Computed values

We ran DFT (PBEsol) on SrCO3 (C2/m, monoclinic) and found that its volume is 13 Å³ per atom. As measured, SrCO3 (Pnma) has a volume of 12.95 Å³/atom (diffraction).